Simulation summary

Compound	Symmetry	System	Method	Remark	Result	measured
ordered KTe₀.₅S₁.₅	P2₁/c	-	DD-r2SCANH	-	computed largest energy gap near the Fermi level 4.300 eV; computed energy gap between occupied and unoccupied states 4.300 eV	-
Ga4P3As	Pm	Si substituting for Ga (site 1 of 4), 1 in 16	mTASK	-	computed largest energy gap near the Fermi level 1.085 eV; computed energy gap between occupied and unoccupied states 0.000 eV	GaP0.75As0.25 (alloy, F-43m): band gap 2.12 eV (300 K, indirect, single-crystal epitaxial film, optical measurement)
CoO₂Se₂Sr₂Zn	Cm	V_Co×, 32-site supercell	HSE06 hybrid DFT	doubtful	computed largest energy gap near the Fermi level 1.969 eV; total magnetic moment per cell 3 μ_B	-
ordered Sb₂Se₀.₅Te₂.₅	Cm	-	HSE06+D3(BJ)	-	computed largest energy gap near the Fermi level 0.316 eV; computed energy gap between occupied and unoccupied states 0.316 eV	-
F₆GaHgRb	P312	Fᵢ×, 27-site supercell	r2SCAN meta-GGA	-	computed largest energy gap near the Fermi level 3.818 eV; computed energy gap between occupied and unoccupied states 0.000 eV	-
Mg₂SiTe₄	I4̄2m	-	HSE06 hybrid DFT	-	computed largest energy gap near the Fermi level 2.389 eV; computed energy gap between occupied and unoccupied states 2.389 eV	-
Sr₂SnO₄ (strontium orthostannate)	P4₂/ncm	Cr_Sn, sublattice concentration 1/4	RS-DDH	doubtful	computed largest energy gap near the Fermi level 3.443 eV	undoped Sr2SnO4 (Cmce): optical gap 4.6 eV (roughly, at an unstated temperature, by optical absorption)
ZnAl2SnO6	R3	neutral O vacancy (site 1 of 2), 40-atom cell	HSE06 hybrid DFT	-	computed largest energy gap near the Fermi level 2.994 eV; computed energy gap between occupied and unoccupied states 2.994 eV	-